{"formula": "Se", "sg": "Cmcm, #63", "expt.": "Se (P21/c): volume 29.81 Å³/atom (299 K, diffraction)", "xc": "PET-OMat-S+D3(BJ) (machine-learned potential)", "remark": "doubtful: it relaxed to a cell whose proportions differ from the given one's by over 8%", "V/N [Å³/atom]": 27.6}